Simulation summary

[PBEsol] RbNaCu₄Cl₄I₂ in Pm (remark: doubtful): reciprocal of the direction-averaged inverse hole effective mass = 2.178 m₀
[PBEsol+SOC] Mn₆Ge₂P in P6̄2m, spins ferromagnetic: net magnetic moment μ = 1.03 μB/atom
[PBEsol] CrTa₄NbC₆ in P2/m: net magnetic moment μ = 0.13 μB/atom
[SCAN+rVV10] La₃Tl₄Sn₂ in C2/m: density of states within about 0.2 eV of the Fermi energy = 0.301 states/eV per atom
[r2SCAN+D3(BJ)] SnPt3S3Se5 in Pm, +2% biaxial strain in the (001) plane, other dimensions held: average nearest-neighbor distance ⟨d_NN⟩ = 2.478 angstrom, shortest Pt nearest-neighbour distance = 2.416 angstrom, d_max from Pt to its first coordination shell = 2.544 angstrom
[PBEsol] Pb2SiTeSe3 in P21/m: m_e* = 0.25 m₀
[LDA] TiSn in P6₃/mmc: density of states within about 0.2 eV of the Fermi energy = 0.446 states/eV per atom
[LDA] C₇H₅N₃S₆ in P1̄ (remark: doubtful: it includes the strain energy of another functional's geometry): formation energy from the elements = 0.12 eV/atom
[PBEsol] Pb4MgSe4Te in R3m (remark: doubtful: the gap is so narrow that the bands may be inverted): m_e* = 0.10 m₀
[WC] Ni₂AuBi in F4̄3m: density of states within about 0.2 eV of the Fermi energy = 0.860 states/eV per atom, mean carrier speed at the Fermi energy = 3.551 10⁵ m/s
[TASK] CePt₂Zn₃ in P6/mmm, -1% biaxial strain in the (0001) plane: net magnetic moment μ = 0.16 μB/atom
[PBEsol] Sc₃Cu₂Cd in P4/mmm: atomic volume = 18.0 Å3/atom
[HSE06] Li₂MnSnSe₄ in I4̄, +3% biaxial strain in the (110) plane, other dimensions held: net magnetic moment μ = 0.00 μB/atom
[PBEsol] LaLi₃Al₂ in P6/mmm, +1% uniaxial strain along [11-20]: calculated band gap E_g = 0.00 eV
[mBEEF] FeCo₂Ga in Fm3̄m: atomic volume = 11.3 Å3/atom; vs measured: volume 11.80 Å³/atom (diffraction)
[r²SCAN] ScMnPb in P4/nmm (remark: doubtful): second-order elastic constant C44 = 34.91 GPa, orbital magnetic moment μ_L of the most magnetic species = 0.021 Bohr magnetons, Poisson's ratio (Hill) = 0.248, v_L (polycrystal) = 4.096 km s⁻¹, S-wave velocity of the polycrystalline material = 2.372 km s⁻¹, Debye temperature Θ_D from the average sound velocity = 280.1 K
[r2SCAN+rVV10] HgPbS in P3m1: density = 8.712 g cm⁻³, average nearest-neighbor distance ⟨d_NN⟩ = 2.894 angstrom, cell length a = 4.179 angstrom, average Pb-site bond length (3 nearest neighbors) = 2.790 angstrom
[PET-OMAD-S+D3(BJ) (machine-learned potential)] C10H6O6 in C2/c, at 1 GPa (remark: without LO-TO splitting): highest-frequency Γ mode without LO–TO splitting = 3209 cm⁻¹
[PET-OMat-S (machine-learned potential)] Hf₂Ru₂SiGe₃ in Amm2: atomic volume = 16.3 Å3/atom
[PBEsol] MgAu₄P₂ in P4₂/mnm: atomic volume = 18.0 Å3/atom
[HSE06+D3] CFN in Pmmn: calculated band gap E_g = 7.20 eV
[GAM] LuOF in R-3m: calculated direct band gap = 5.549 eV
[optB86b-vdW] Ag₂AlInO₄ in P2/m: formation energy from the elements = -1.63 eV/atom
[SCAN] YLuH2O2S2 in Pm: strong-absorption onset (α = 10 μm⁻¹) = 4.019 eV, spectral reflectance at 589 nm = 15.73 %, n at 589 nm = 2.315, k (589 nm) = 0.000, n at 193 nm = 2.225, k (193 nm) = 1.315
[PET-MAD-S 1.6 (machine-learned potential)] Ti₅In₃ in Cmmm: bulk modulus = 94 GPa
[PBEsol] CGeSi in P3̄m1: density of states within about 0.2 eV of the Fermi energy = 0.244 states/eV per atom
[PBEsol] Rb₂Ag₂HfSe₄ in C222 (remark: without LO-TO splitting): highest-frequency Γ mode without LO–TO splitting = 239 cm⁻¹
[HSE06+D3] ZrTiSnS6 in R3, +1% biaxial strain in the (0001) plane: lattice strain perpendicular to the (0001) planes = -0.443 %
[r²SCAN] Pb3SeOI2 in Cm: formation energy from the elements = -0.85 eV/atom
[r2SCAN+D3(BJ)] CuIrCl₆ in C2/m (remark: doubtful: it includes the strain energy of another functional's geometry): formation energy from the elements = -0.62 eV/atom
[MACE-MPA-0 (machine-learned potential)] AgAu₂CuIn₂ in P3m1: formation energy from the elements = -0.02 eV/atom
[r²SCAN] Pt₂Pd₃Si₄ in P3m1, at 10 GPa: ΔV/V = -6.296 %